V3NbC4 (Cmmm) was studied in optB88-vdW, where its calculated bandgap energy equals 0.00 eV.

Within PET-OMat-S (machine-learned potential), Sc2Ru3Pd3C2 (P-4m2) is found to have a V/N of 14.1 A^3/atom.

Within r2SCAN meta-GGA, Ti3MoAl8 (Amm2) (ε_[100] = +0.75%, uniaxial) is found to have an electronic DOS in a window of about ±0.4 eV centered on the Fermi energy of 0.496 states/eV per atom, a strain-induced change in total energy of 0.426 meV per atom and a longitudinal stress in uniaxial tension (+) or compression (−) of 1.283 GPa.

Ge3Si7 (R3m) (-0.8% equibiaxial strain in (010)) was studied in GGA-PBEsol, where its strain-induced change in total energy equals 1.644 meV per atom and its average in-plane normal stress (+ tensile, − compressive) equals -1.565 GPa.

KGeI3 (R3m) was studied in PET-OMat-S (machine-learned potential) (remark: without LO-TO splitting), where its top zone-centre optical mode equals 150 cm^-1.

Within SCAN, Ti3Co3GeSi2 (P-62m) (remark: doubtful: it includes the strain energy of another functional's geometry) is found to have a formation enthalpy of -0.71 eV atom⁻¹.

Within PET-OMat-S (machine-learned potential), Cs2AgBiIBr5 (I4mm) (under 6 GPa) is found to have a V/N of 32.7 A^3/atom.

CrPF (P-6m2) (constrained to the WPF lattice) was studied in r2SCAN+rVV10, where its electronic DOS in a window of about ±0.2 eV centered on the Fermi energy equals 0.701 states/eV per atom, its spin polarisation of the electronic states near the Fermi level equals 63.56 % and its maximum spin magnetic moment on a single atom equals 3.646 μ_B.

Within PBE+D3(BJ), Ga3AlO6 (Cm) is found to have a directional harmonic mean hole mass ⟨1/m_h*⟩⁻¹ of 3.419 m0.

Cr3Fe3Ni2C2 (P-4m2) (ε_[110] = -1.6%, uniaxial) was studied in GGA-PBEsol (remark: doubtful), where its V/N equals 10.3 A^3/atom.

MnFe2O4 (F-43m) (constrained to the MnAl2O4 lattice) was studied in HSE06 hybrid DFT, where its calculated bandgap energy equals 0.00 eV. Experiment gives MnFe2O4 (Fd-3m) an optical gap of 1.5 eV (nanostructure, 6 nm, diffuse reflectance).

Within GGA-PBEsol, Mg2LaNi9 (R-3m) is found to have an electronic DOS in a window of about ±0.4 eV centered on the Fermi energy of 1.021 states/eV per atom and a maximum spin magnetic moment on a single atom of 0.257 μ_B.